[HSE06 hybrid DFT] MgAl₄C₄ [R3̄m]: magnetic moment = 0.0 μB/atom
[DFT (PBE)] Mo₄CrB₁₄ [R3̄m]: calculated band gap = 0.0 eV
[r2SCAN meta-GGA] RbLi₂YF₆ [Pmc2₁]: calculated band gap = 7.6 eV
[DFT (PBE)] Heusler YPd₂Pb: magnetic moment = 0.0 μB/atom
[r2SCAN meta-GGA] Sc₂Sb [P4/nmm] (remark: the magnetic order is undecided): largest atomic moment = 0.32 μB, magnetisation = 0.07 T, size of the spin polarisation at Fermi level = 11 %, lead of parallel spins over the best other order = 1.9 meV per magnetic atom
[r2SCAN+rVV10] tetragonal scheelite bismuth vanadium tetraoxide: density = 7.13 g/cm³, energy above competing phases = -74 meV/atom, cohesive energy = 5.32 eV/atom [expt.: BiVO4 (pucherite, Pbcn): density 6.57 g/cm³]
[r2SCAN meta-GGA] KAg₃Bi₂O₆ [C2]: volume = 18 Å³/atom
[DFT (PBE)] Pb₂SbF₇ [C2/c]: volume = 18 Å³/atom
[r2SCAN+rVV10] Li2CeCl6 [P-31m]: magnetic moment = 0.0 μB/atom
[r2SCAN meta-GGA] NiIr₅Si₄ [P3̄m1]: calculated band gap = 0.0 eV
[HSE06 hybrid DFT] chalcopyrite-type silver iron disulfide: calculated band gap = 1.9 eV [expt.: AgFeS2 (I-42d): band gap 0.88 eV (nanostructure, optical measurements on nanowire ensembles)]
[r2SCAN+rVV10] KMgAs [P4/nmm]: magnetic moment = 0.0 μB/atom
[r2SCAN+rVV10] Ag₃HgCl₆ [P2₁/c]: largest atomic moment = 0.35 μB, magnetisation = 0.00 T, lead of parallel spins over the best other order = -2.3 meV per magnetic atom
[r2SCAN meta-GGA] TaCoB [Pnma]: volume = 11 Å³/atom
[r2SCAN linear response] MnCuP [P4/nmm]: magnon bandwidth by linear response = 208 meV, Curie-Weiss temperature by linear response = -1108 K
[r2SCAN+rVV10] Na₃RhTe₆ [R3̄c]: volume = 29 Å³/atom